Calculated properties

| Formula | Symmetry | System | Theory | Volume [Å³ per atom] | measured |
|---|---|---|---|---|---|
| monoclinic InGa3AlN5 | No. 8 | +1% uniaxial strain along [100] | DFT (PBE) | 12.4 | - |
| Ta2O5 | Cmmm | - | DFT (r2SCAN) | 13.9 | Ta2O5 (Pmmm): volume 12.73 Å³/atom (diffraction) |